Simulation summary

We ran PET-OMAD-S (machine-learned potential) on ZnNa2GeCl6 in R3 (remark: without LO-TO splitting) and found that its top zone-centre optical mode is 339 cm-1.

When Al6Ru3Ti2Hf in Imm2 is calculated with HSE06, the theoretical E_gap is 0.71 eV.

We ran PBEsol on Al3In2N5 in R-3m (under uniaxial strain of +2% in the [11-20] direction) and found that its lowest optical phonon frequency at Γ (imaginary shown as negative) is 85.91 cm-1, its κl,avg (300 K) is 9.059 W/mK, its phonon thermal conductivity κph in the plane normal to c at 300 K is 10.06 W/mK, its c-axis κ_lat at 300 K is 7.049 W/mK and its average lattice thermal conductivity of the isotopically pure crystal at 300 K is 9.067 W/mK.

We ran PBEsol on GaYAs2 in P-4m2 and found that its cell volume per atom is 27.7 A^3/atom.

We ran PBEsol on Sr2Pd2Mn2SiGe3 in C2 and found that its average distance between Ge and its 5 nearest neighbours is 2.526 angstrom and its average distance between Si and its 5 nearest neighbours is 2.461 angstrom.

We ran r²SCAN+D3(BJ)-ATM on Zn2Ge2P2SbAs in P1 and found that its cell volume per atom is 22.2 A^3/atom.

We ran r2SCAN on AlLaO3 in P6_3/mmc and found that its cell volume per atom is 13.6 A^3/atom. In experiments on AlLaO3 (Pm-3m), the volume is 11.11 Å³/atom (diffraction).

When Te2Se in R3m (pressure: 0.5 GPa) is calculated with r²SCAN+D3(BJ), the unit cell dimension a is 4.048 angstrom, the lattice constant c is 19.19 angstrom, the volumetric mass density is 6.111 g/cm^3, the nearest-neighbor distance averaged over all atoms is 2.891 angstrom, the shortest Te–neighbor distance in the first coordination shell is 2.838 angstrom and the longest Te–X distance (X = first-shell neighbor) is 2.997 angstrom.

When PbGe2Si5 in Pmm2 is calculated with r2SCAN (remark: without LO-TO splitting), the top zone-centre optical mode is 462 cm-1.

We ran PET-OMat-S (machine-learned potential) on Al2InP2Sb in Cm and found that its cell volume per atom is 25.3 A^3/atom.

When AgKTe in P-6m2 is calculated with MN15-L, the me* is 0.09 m_e.

We ran LDA on LaBa3O4 in C2/m (-4.5% (001) biaxial strain) and found that its DOS within ~0.2 eV of EF is 0.226 states/eV per atom.

We ran PBEsol on CuBaTe2 in I-4m2 and found that its formation energy per atom is -0.86 eV atom⁻¹.

When GeSe2 in P6_3mc (-4.5% (0001) biaxial strain) is calculated with r²SCAN+rVV10 (remark: doubtful), the lowest optical phonon frequency at Γ (imaginary shown as negative) is 20.66 cm-1.

When TiHf2CN2 in I4/mmm is calculated with LAK, the DOS within ~0.2 eV of EF is 0.258 states/eV per atom.

When Ge5SnN8 in R-3m is calculated with HSE06, the theoretical E_gap is 2.69 eV.

When MgC2 in P4_2/mnm (+1.6% (110) biaxial strain) is calculated with r2SCAN, the unit cell dimension a is 3.959 angstrom, the lattice constant c is 5.013 angstrom, the volumetric mass density is 2.043 g/cm^3, the nearest-neighbor distance averaged over all atoms is 1.557 angstrom, the shortest C–neighbor distance in the first coordination shell is 1.245 angstrom and the longest C–X distance (X = first-shell neighbor) is 1.249 angstrom. Measurements on unstrained MgC2 (P42/mnm) find a = 3.934, c = 5.021 Å (powder, diffraction). Measurements on unstrained MgC2 (tetragonal, P42/mnm) find a density of 2.1 g/cm³.

When AlTi4C2S in P-6m2 is calculated with HSE12s, the lowest optical phonon frequency at Γ (imaginary shown as negative) is 131.8 cm-1.

We ran PET-OMat-S (machine-learned potential) on SnHfSc in P4/nmm and found that its C44 is 35.42 GPa, its Poisson's ratio νH in the Hill approximation is 0.312, its speed of sound (longitudinal, polycrystalline) is 3.877 km/s, its polycrystalline shear wave velocity is 2.026 km/s and its Debye temperature from elastic constants is 235.8 K.

We ran r²SCAN+D3(BJ) on N3Cl in Cmc2_1 (pressure: 2 GPa) (remark: without LO-TO splitting) and found that its top zone-centre optical mode is 2189 cm-1.

We ran r2SCAN on LaYAuZn in F-43m and found that its theoretical E_gap is 0.00 eV.

When Be2Cd2SeTe3 in P3m1 is calculated with PBEsol, the me* is 0.13 m_e.

When Ir5Ti in Cmmm is calculated with PBEsol, the lowest optical phonon frequency at Γ (imaginary shown as negative) is 113.7 cm-1.

We ran HSE06 on SiCN2 in Pmn2_1 (+2% (001) biaxial strain) and found that its theoretical E_gap is 2.84 eV.